Simulation summary

crystal  space group  case  experimental value  theory  remark  result
Cu2O4SnZn  I-4  -  -  MACE-MPA-0 (machine-learned potential)  -  lowest optical phonon at the zone centre (negative if imaginary) 28.38 cm⁻¹
FeNi5Pt2  P4/mmm  -  -  PET-OMat-S (machine-learned potential)  -  formation energy -0.1 eV/atom
BiBrSn  P3m1  at 1 gigapascals  -  PBE+D3(BJ)  -  density of states within about 0.2 eV of the Fermi level 0.374 states/eV per atom; mean Fermi velocity 8.931 10⁵ m/s
BiFeO2S  Pmm2  -  -  rev-vdW-DF2  -  density of states within about 0.2 eV of the Fermi level 0.505 states/eV per atom; spin polarisation near the Fermi level -18.51 %; largest spin moment on one atom 2.752 μB
HfMoN2  P-3m1  -  -  PET-MAD-S 1.6 (machine-learned potential)  -  lowest optical phonon at the zone centre (negative if imaginary) 140.4 cm⁻¹
PbS5Sn4  I4/mmm  -  -  DFT (r2SCAN)  -  formation energy -0.4 eV/atom
O4SiZr  Cmmm  -  -  HSEsol  -  theoretical smallest direct gap 2.954 eV
CHf2N2Nb  I4mm  -  -  DFT (PBE)  -  density of states within about 0.2 eV of the Fermi level 0.292 states/eV per atom
Al3Ni4Pt  Im-3m  -  -  DFT (PBEsol)  -  volume 12 Å³/atom
Zn3As2  P42/nmc  on the lattice of Zn3P2  unstrained Zn3As2 (tetragonal): band gap = 0.93 eV (300 K)  DFT-LDA  doubtful: a control may not isolate what it is meant to, or may not be quite as described  theoretical band gap 0.0 eV
MoS2Se6W3  P3m1  -  -  optB88-vdW  -  theoretical band gap 0.6 eV
monoclinic GaInO3  C2/m  (001) in-plane biaxial strain of +0.8%  unstrained GaInO3 (P63/mmc): volume = 11.42 Å³/atom (diffraction)  PET-OMat-S (machine-learned potential)  -  volume 13 Å³/atom